* ordered LaPtSb₀.₅P₀.₅ [P3m1]: r²SCAN bulk modulus B 104 GPa
* hexagonal dysprosium manganite [P6₃cm]: r2SCAN+U bulk modulus B 169 GPa [measured: DyMnO3 (orthorhombic perovskite, Pnma): bulk modulus 170 GPa (300 K, synchrotron powder XRD in diamond anvil cell)]
* RbCr₅S₈ [C2/m]: r²SCAN bulk modulus B 63 GPa
* LaZn₂Ga₄ [Cmmm]: r²SCAN bulk modulus B 73 GPa